{"compound": "orthorhombic Bi2Pt", "method": "r²SCAN", "bulk modulus [GPa]": 90}
{"compound": "AlInCu2Te4(1 1 0) surface", "space_group": "I-4", "method": "r2SCAN+rVV10", "semilocal electron affinity [eV]": 3.75, "semilocal ionisation energy [eV]": 4.91}
{"compound": "YAsTe3", "space_group": "P2_1/m", "method": "r2SCAN+rVV10", "density [g/cm³]": 5.61, "energy above competing phases [meV/atom]": 72, "cohesive energy [eV/atom]": 3.78}
{"compound": "Cr2MgF12", "space_group": "R-3", "method": "r2SCAN+rVV10", "formation energy [eV/atom]": -2.73}
{"compound": "Al4Ag8Pr", "space_group": "I4/mmm", "method": "r²SCAN", "shear modulus [GPa]": 33, "Young's modulus [GPa]": 88}
{"compound": "K2SO4", "space_group": "Pnma", "method": "HSE06", "volume [Å³/atom]": 15.9, "measured": "volume = 15.50 Å³/atom (diffraction)"}
{"compound": "ordered Mg0.8Hg0.2Se", "space_group": "R3m", "method": "r2SCAN with spin-orbit coupling", "spin splitting at the valence edge in r2SCAN [meV]": 0.000, "linear coefficient of the valence edge's spin splitting in r2SCAN [eV Å]": 0.00, "share of Rashba's pattern in the valence edge's spins in r2SCAN [%]": 0.00, "spin splitting at the conduction edge in r2SCAN [meV]": 0.000, "linear coefficient of the conduction edge's spin splitting in r2SCAN [eV Å]": 0.07}
{"compound": "Sn15SiO32", "space_group": "Fmmm", "method": "B3LYP", "net magnetic moment [μB/atom]": 0.00}
{"compound": "Fe2TeO6", "space_group": "P4_2/mnm", "method": "r²SCAN", "net magnetic moment [μB/atom]": 0.00}
{"compound": "In2SnTe", "space_group": "I-42d", "method": "HSE06", "complexity factor of the holes in HSE06": 1.6, "hole mass in HSE06, in the lightest direction [mₑ]": 0.45, "hole mass in HSE06, in the heaviest direction [mₑ]": 0.45, "least vertical distance from the holes' band to the next, near its edge, in HSE06 [eV]": 0.01, "assured complexity factor of the holes in HSE06": 1.6, "assured density-of-states mass of the holes in HSE06 [mₑ]": 0.61}
{"compound": "Mn3B(1 3 0) surface", "space_group": "Cmcm", "method": "r²SCAN", "remark": "on (130), with the saddle 0.08 eV below the gas", "barrier to splitting gaseous H2O in r2SCAN [eV]": 0.00}
{"compound": "VTi4Si3(10-11) surface", "space_group": "P-31m", "method": "r²SCAN", "work function [eV]": 3.59}
{"compound": "Al3Pd2Ba", "space_group": "P6/mmm", "method": "r2SCAN+rVV10", "net magnetic moment [μB/atom]": 0.00}
{"compound": "W8Cu3Bi4AgO32(1 0 0) surface", "space_group": "P-1", "method": "r²SCAN", "surface energy [J/m2]": 0.43}
{"compound": "Bi3O2S3", "space_group": "I4/mmm", "system": "neutral V_{S}, S-rich", "method": "r2SCAN+D4", "formation energy [eV]": 0.71}
{"compound": "CuHf(1 1 0) surface", "space_group": "P4/nmm", "method": "RPBE", "remark": "on (110), next to Hf", "energy of O2's fragments side by side in RPBE [eV]": -9.38}